First-principles data

Formula & Symmetry & Case & Method & Remark & Result & experimental value \\
\hline
LaGa3 & Pm-3m & - & r²SCAN & - & calculated band gap 0.0 eV & - \\
WMo3N4 & P-3m1 & -1.5% uniaxial strain along [0001] & r²SCAN & - & density of states within about 0.2 eV of the Fermi level 0.344 states/eV per atom; energy relative to the unstrained cell 4.939 meV/atom; uniaxial stress, positive in tension -10.41 GPa & - \\
Rb$_{4}$ZrSe$_{4}$ & P-43m, No. 215 & +2% biaxial strain parallel to (110), zero out-of-plane strain & PBEsol & - & mean electron effective mass 0.44 m_e & - \\
fcc titanium & - & - & PBE & - & density 4.586 g/cm³; mean distance to the nearest neighbour 2.905 Å; lattice constant a 4.108 Å; mean distance from the Ti site to its 12 nearest neighbours 2.905 Å & Ti (fcc, Fm-3m): a = 4.116 Å (film, nanostructure, nanocrystalline, ECR plasma sputtered on NaCl, X-ray and electron diffraction); Ti (hex, P63/mmc): density 4.51 g/cm³ \\
GaAlBP$_{3}$ & P3m1, No. 156 & - & PET-MAD-S 1.6 (machine-learned potential) & - & volume 17 Å³/atom & - \\
Sr$_{2}$TiSnO$_{6}$ & Fm-3m, No. 225 & - & PBEsol & - & lattice constant a 7.961 Å; density 5.764 g/cm³; mean distance to the nearest neighbour 2.126 Å & - \\
ordered Mg$_{0.5}$Cd$_{0.5}$Cl$_{2}$ & - & atomically thin sheet & HSE06 & - & electron affinity 3.1 eV & - \\
MoCoNi & I4mm, No. 107 & - & MACE-MPA-0 (machine-learned potential) & - & shear modulus (Hill average) 68.18 GPa; Young's modulus (Hill average) 182.1 GPa; elastic constant C11 314.4 GPa; elastic constant C12 101.2 GPa; elastic constant C13 153.9 GPa; elastic constant C33 218.3 GPa & - \\
InBGaAl$_{2}$P$_{5}$ & R3m, No. 160 & - & PET-OMAD-S (machine-learned potential) & - & formation energy -0.2 eV/atom & - \\
thortveitite-type cadmium pyroarsenate & - & - & PBEsol & - & hole mass (harmonic mean over directions) 1.607 m_e & - \\
ordered In$_{0.25}$Ga$_{0.75}$Se & P3m1, No. 156 & - & revTPSS & doubtful: it includes the strain energy of another functional's geometry & formation energy -0.5 eV/atom & - \\
MgZnTe2 & P3m1 & +0.8% biaxial strain in the (0001) plane & PBEsol & - & lattice constant a 4.436 Å; lattice constant c 7.261 Å; density 4.629 g/cm³; mean distance to the nearest neighbour 2.679 Å; shortest distance from Te to its first shell of neighbours 2.638 Å; longest distance from Te to its first shell of neighbours 2.800 Å & - \\
gamma-MgH2 & Pbcn & - & r²SCAN & - & volume 10 Å³/atom & MgH2 (P42/mnm): volume 10.27 Å³/atom (diffraction) \\
Ba$_{2}$RuTaO$_{6}$ & Fm-3m, No. 225 & - & PBEsol & - & density of states within about 0.2 eV of the Fermi level 0.346 states/eV per atom; spin polarisation near the Fermi level -77.54 %; largest spin moment on one atom 0.579 μB; shear modulus (Hill average) 98.20 GPa; Young's modulus (Hill average) 250.7 GPa; Poisson's ratio (Hill average) 0.277 & - \\
ordered GeS$_{0.5}$Se$_{0.5}$ & - & atomically thin sheet, lattice fixed to that of Sn$_{2}$SSe & HSE06 & - & ionization energy 5.5 eV & - \\
LaBiFe$_{2}$O$_{6}$ & R32, No. 155 & - & SCAN & doubtful: it includes the strain energy of another functional's geometry & formation energy -2.1 eV/atom & - \\
rock-salt lead selenide & Fm-3m, No. 225 & ε$_{biax}$ = +0.8% in the (110) plane & GFN1-xTB (tight binding) & - & volume 26 Å³/atom & unstrained PbSe (Fm-3m): volume 28.67 Å³/atom (298 K, diffraction) \\
FeCl$_{2}$ (ferrous chloride) & R-3m, No. 166 & ε$_{biax}$ = +1.5% in the (0001) plane & rev-vdW-DF2 & - & net magnetic moment 1.3 μB/atom & unstrained FeCl2 (R-3m): saturation moment per atom 1.467 μB (single crystal, in a saturating field, 4.2 K, saturation magnetisation above the metamagnetic transition) \\
ScH$_{3}$O$_{3}$ & P6$_{3}$/m, No. 176 & - & PBEsol & - & static dielectric constant 19 & - \\
In2Ga3AlSb6 & P3m1 & - & PBE+D3(BJ) & without LO-TO splitting & highest zone-center phonon frequency 322 cm-1 & - \\
MnCo$_{4}$Ni$_{3}$ & P-4m2, No. 115 & under uniaxial strain of -2% in the [001] direction & PBE & - & net magnetic moment 1.5 μB/atom & - \\
cubic lanthanum gallate & - & - & MACE-MPA-0 (machine-learned potential) & - & energy relative to the R-3c structure 56.07 meV/atom & - \\
Nb$_{2}$Se$_{5}$ & I4/mmm, No. 139 & at 3 gigapascals & PBE & - & volume 37 Å³/atom & - \\
MoSSe & - & sheet, +0.8% uniaxial strain in its plane, at right angles to a shortest lattice vector & LDA & - & hole mass (harmonic mean over directions) 0.652 m_e; energy relative to the unstrained cell 0.666 meV/atom; uniaxial stress, positive in tension 1.000 N/m & - \\